DFT results

Ca2Hf5O12 in P-1 was studied in DFT-PBE, where its volume per atom equals 12.8 Å³/atom.
Pb₃Hg₂S₅ in Cmcm was studied in DFT-r2SCAN, where its volume per atom equals 26.9 Å³/atom.
Within DFT-r2SCAN, Cs₄KBr₅ in R3̄m is found to have a volume per atom of 46.1 Å³/atom.
BaTi₂SnO₆ in P4mm was studied in DFT-r2SCAN, where its volume per atom equals 13.9 Å³/atom.
Within rev-vdW-DF2, LaHCl₂ in P6₃/mmc is found to have a volume per atom of 22.5 Å³/atom.
Within r2SCAN+rVV10, IrTeCl in C2/m is found to have a volume per atom of 23.6 Å³/atom.
La₂Fe₂As₃ in P2/c was studied in DFT-r2SCAN, where its volume per atom equals 23.2 Å³/atom.
LiFeP₃O₉ in P1 was studied in r2SCAN+U, where its volume per atom equals 15.0 Å³/atom.
strontium selenogallate in Cccm was studied in HSEsol, where its volume per atom equals 26.2 Å³/atom.
Within DFT-r2SCAN, Mn₃SiN₄ in P2₁ is found to have a volume per atom of 10.5 Å³/atom.
Within r2SCAN+U+rVV10, thallium cobalt trichloride in Pm3̄m is found to have a volume per atom of 23.0 Å³/atom.
Within DFT-r2SCAN, LiRhTl2 in P4/mmm is found to have a volume per atom of 18.7 Å³/atom.
Within r2SCAN+rVV10, LiAg₂PS₄ in I222 is found to have a volume per atom of 19.6 Å³/atom.
AgTiF₆ in I4/mmm was studied in DFT-r2SCAN, where its volume per atom equals 17.0 Å³/atom. Measurements on AgTiF6 (P-1) find a volume of 14.10 Å³/atom (diffraction).
Within r2SCAN+rVV10, DyScS₃ in R32 is found to have a volume per atom of 23.0 Å³/atom.
ZrTiTe₄ in P2/m was studied in DFT-r2SCAN, where its volume per atom equals 30.7 Å³/atom.